DFT results

PBE run on Heusler LiAg2Sn [Fm-3m] finished: mean atomic volume = 18.7 Å³ per atom [expt.: volume 17.90 Å³/atom (293 K, diffraction)]
r²SCAN+rVV10 run on Hg3PI3 [Pm, no. 6] finished: mean atomic volume = 33.6 Å³ per atom